First-principles data

Calculations on TaWRu2Co2 [Imm2] with GGA-PBEsol (remark: doubtful) yield a largest local spin magnetic moment μ_spin of 0.263 μB.
Calculations on triphylite (LiFePO4) with rev-vdW-DF2 (remark: not the ground state) yield a largest local spin magnetic moment μ_spin of 3.580 μB. Experiment gives LiFePO4 (Pnma) an ordered moment of 4.09 μB (for Fe).
With GGA-PBE, we obtain for Cu2SnF6 (copper tin fluoride) [P-31m] a largest local spin magnetic moment μ_spin of 0.100 μB.
With GGA-PBE, we obtain for a sheet of CoC2N2S2 (+6% uniaxial strain in its plane, at right angles to a shortest lattice vector, other dimensions held) a largest local spin magnetic moment μ_spin of 0.822 μB, a strain energy of 30.46 meV per atom and a uniaxial stress as force per unit width (positive for tension) of 5.995 N/m.
Calculations on intermetallic BaMn2Bi2 [I4/mmm] (on the lattice of BaMn2Sb2) with GGA-PBEsol yield a largest local spin magnetic moment μ_spin of 3.557 μB. Experiment gives unstrained BaMn2Bi2 (ThCr2Si2-type, I4/mmm) an ordered moment of 3.83 μB (single crystal, for Mn, 4 K, single-crystal neutron diffraction).
With DFT-LDA, we obtain for Hf3VS8 (hafnium vanadium sulfide) [P-3m1] (-2% biaxial strain in the (0001) plane) a largest local spin magnetic moment μ_spin of 1.042 μB.
With HSE, we obtain for Ba2TiTaO6 (barium titanium tantalum oxide) [P4/mmm] a largest local spin magnetic moment μ_spin of 0.206 μB.
With PBE+U, we obtain for Ca2Mn2Bi6O13 (calcium manganese bismuth oxide) [Pm] a largest local spin magnetic moment μ_spin of 4.630 μB.
With PBE+U, we obtain for GdB3O6 [C2/c] a largest local spin magnetic moment μ_spin of 6.840 μB.
With GGA-PBE, we obtain for Li4MnCo3O8 (lithium manganese cobalt oxide) [R-3m] (-3% biaxial strain in the (0001) plane, other dimensions held) a largest local spin magnetic moment μ_spin of 1.902 μB, a strain energy of 20.87 meV per atom and a direction-averaged in-plane stress σ_ip (positive for tension) of -14.17 GPa.
With GGA-PBE, we obtain for intermetallic CrNiAl [Amm2] a largest local spin magnetic moment μ_spin of 2.870 μB.
With GGA-PBE, we obtain for Cr2S3 (chromium sulfide) [R-3] a largest local spin magnetic moment μ_spin of 2.288 μB. In experiments on it, the ordered moment is 1.82 μB (β, for Cr, 4.2 K, Cr III site).
Calculations on KCr3O8 (potassium chromium oxide) [C2/m] with DFT-LDA yield a largest local spin magnetic moment μ_spin of 1.706 μB.
Calculations on EuAlO2Br [C2/m] with PBE+U yield a largest local spin magnetic moment μ_spin of 6.740 μB.
With HSE, we obtain for spinel MnO2 a largest local spin magnetic moment μ_spin of 3.093 μB. In the lab, MnO2 (rutile, P42/mnm) shows an ordered moment of 2.34 μB (for Mn, neutron scattering).
With r²SCAN, we obtain for CsMoIn2F6 (cesium molybdenum indium fluoride) [Fm-3m] a largest local spin magnetic moment μ_spin of 2.549 μB.